DFT results

CaO (F-43m)
functional: LDA
theoretical smallest valence-to-conduction band gap at the same k-point: 4.070 eV
experimental value: CaO (Fm-3m): smallest direct gap = 7.08 eV (assigned to Γ though others put the least direct gap at X, at an unstated temperature)

Pb3CdS2Se2 (R3m)
functional: MN15-L
theoretical smallest valence-to-conduction band gap at the same k-point: 0.811 eV

As2CsTa (I-42d)
functional: HSEsol
theoretical smallest valence-to-conduction band gap at the same k-point: 0.575 eV

In2N4ScY (R-3m)
functional: DSH
theoretical smallest valence-to-conduction band gap at the same k-point: 3.180 eV

N3Na (R-3m)
functional: GW (G0W0@HSE06)
theoretical smallest valence-to-conduction band gap at the same k-point: 8.062 eV

RbScTe2 (P63/mmc)
functional: r2SCAN
theoretical smallest valence-to-conduction band gap at the same k-point: 1.695 eV

CsK2O4Sb (I-4)
functional: LDA
theoretical smallest valence-to-conduction band gap at the same k-point: 2.671 eV

ordered Sc0.75Ga0.25N (Pmmm), +0.8% biaxial strain in the (010) plane
functional: HSE06
theoretical smallest valence-to-conduction band gap at the same k-point: 1.584 eV